Computed values

- C10H4Cl2N4S4 (P21/c): r²SCAN+D3(BJ)-ATM electron effective mass 0.77 m_0
- tetragonal Bi$_2$O$_2$Se (bismuth oxyselenide) (I4/mmm, no. 139), shear strain of +1.5% between the [001] and [100] directions: HISS+SOC electron effective mass 0.21 m_0; vs experiment: unstrained Bi2O2Se (I4/mmm): electron mass = 0.37 m_e (along c)